Simulation summary

[DFT (PBE)] (0 1 0)-oriented ordered Hf0.5Ti0.5Si surface (Pmc2_1), thickness t = 15.4 Å: density of states within about 0.2 eV of the Fermi level = 0.627 states/eV per atom
[r2SCAN meta-GGA] scandium monoselenide (I4/mmm), Br-on-Se substitution, (001)-oriented, in-plane biaxial strain of -1.6%, 1 of 16 sites doped (remark: doubtful: it includes the strain energy of another functional's geometry): substitution energy = 1.70 eV
[r2SCAN meta-GGA] magnesium sulfide, (001)-cut slab, around 10 angstroms thick, outermost magnesium swapped out for cadmium: computed band gap = 0.75 eV
[PBEsol+D3(BJ)] sulfur (Pm-3m): volume = 15.9 Å³/atom [lab value: S (Fddd): volume 25.52 Å³/atom (diffraction)]
[DFT (PBEsol)] InAlSb2 (P-4m2), Sn substituting for Sb, 1 in 16: lattice constant a = 4.465 Å, lattice constant c = 6.376 Å, mean distance from the doped site to its 4 nearest neighbours = 2.707 Å, change in volume per atom = -0.034 %
[PBE0] willemite-II silicon nitride (I-43d), neutral missing N atom, supercell size: 28 atoms: computed widest gap near the Fermi level = 2.407 eV, computed gap between filled and empty levels = 0.000 eV, net spin moment of the cell = 1 μB, largest spin moment on one atom = 0.097 μB [lab value: undoped Si3N4 (amorphous): band gap 5.0 eV (approximate value)]
[PBE+D3(BJ)] Pt4S2SbSe5 (Pm), intermediate pair configuration: shortest distance between the two Sb atoms = 3.732 Å
[vdW-DF-cx] Hf3Rh3SiGe2 (P-6) (remark: doubtful: it includes the strain energy of another functional's geometry): energy of mixing from HfRhGe and HfRhSi in the P-62m structure = -0.856 meV/atom
[RPBE+D3] ordered AlSe0.5S0.5 (P-3m1), 2D form, 2 ML: electron affinity = 3.89 eV
[DFT-LDA] LaAu3SnAl (P2/m): density of states within about 0.4 eV of the Fermi level = 0.410 states/eV per atom
[HSE06 hybrid DFT] (11-20)-oriented AgGaNBr surface (R3m), thickness t = 10.0 Å: computed smallest direct gap = 1.580 eV
[r2SCAN meta-GGA] (0 0 1)-oriented IrGe surface (Pnma), thickness t = 6.3 Å: surface energy = 1.59 J/m2
[HSE06@PBE] ordered SnS1.5Se0.5 (Pm), 2D form, 1 layer thick: computed band gap = 1.78 eV
[DFT-LDA] IrCo2 (P-3m1), Ni-on-Ir substitution, 25% Ni-doped, under -0.8% (0001) epitaxial strain: density of states within about 0.4 eV of the Fermi level = 1.201 states/eV per atom, spin polarisation near the Fermi level = -17.33 %, net spin moment of the cell = 12.87 μB, largest spin moment on one atom = 1.606 μB
[DFT (PBE)] ordered Sc0.75In0.25N (R-3m), neutral missing Sc atom (site 2 of 2), supercell size: 32 atoms: computed widest gap near the Fermi level = 1.078 eV, computed gap between filled and empty levels = 0.000 eV
[DFT (PBEsol)] ordered AlAs0.5Sb0.5 (P3m1), neutral As self-interstitial, pure-element reservoirs, 48-atom supercell (remark: doubtful): formation energy = 1.88 eV
[PBE+D3] (0 1 0)-oriented Ge7C surface (Cm), thickness t = 7.6 Å: electron affinity = 4.55 eV
[SevenNet-l3i5+D3(BJ) (machine-learned potential)] SnScSbTe4, neutral Sn-on-Sb antisite in a sheet, 28-atom cell, from the pure elements: formation energy = -0.35 eV
[DFT (PBE)] La3AlGa2O9 (P-3m1): volume = 11.7 Å³/atom
[DFT-LDA] In4AsPO10 (P1): formation energy = -1.88 eV/atom
[r2SCAN meta-GGA] CaCu2Pt3 (Cmmm): density of states within about 0.4 eV of the Fermi level = 0.557 states/eV per atom, energy of mixing from CaCu5 and CaPt5 in the P6/mmm structure = -107.3 meV/atom
[AM05] (0 1 0)-oriented C54-titanium disilicide surface, thickness t = 8.3 Å: density of states within about 0.2 eV of the Fermi level = 0.548 states/eV per atom
[optB86b-vdW] indium monosulfide, P-on-S substitution in a sheet, doped with 25% phosphorus (remark: doubtful): net spin moment of the cell = 0.357 μB, largest spin moment on one atom = 0.081 μB
[rev-vdW-DF2] YVS6 (Pm): formation energy = -1.03 eV/atom